Pd2SiGe2 in R3m by optB88-vdW -> DOS near EF (about ±0.2 eV) 0.336 states/eV per atom
Sr2RuAgZn6 in C2/m by r²SCAN+SOC -> DOS near EF (about ±0.2 eV) 0.404 states/eV per atom
hcp Ni in P63/mmc, +3% strain applied along the [0001] axis by DFT (PBEsol) -> DOS near EF (about ±0.2 eV) 1.919 states/eV per atom, Fermi-surface average of vF 2.251 10⁵ m/s, spin polarization around the Fermi energy -82.28 %, largest single-site spin moment (m_max) 0.622 μB, strain-induced change in total energy 8.403 meV per atom, stress along the uniaxial loading direction (positive for tension) 9.039 GPa; vs expt.: unstrained Ni (Fm-3m): ordered moment 0.62 μB (for Ni, neutron scattering)
CaNiSi2 in Cmmm by HSE06 hybrid DFT -> DOS near EF (about ±0.2 eV) 0.279 states/eV per atom, GH 70.24 GPa, aggregate Young's modulus Y (VRH) 171.3 GPa, energy difference ΔE with respect to the Cmcm phase 17.88 meV per atom, polycrystalline Poisson's ratio ν (Hill average) 0.219, longitudinal sound speed in the polycrystalline material 7.112 km s⁻¹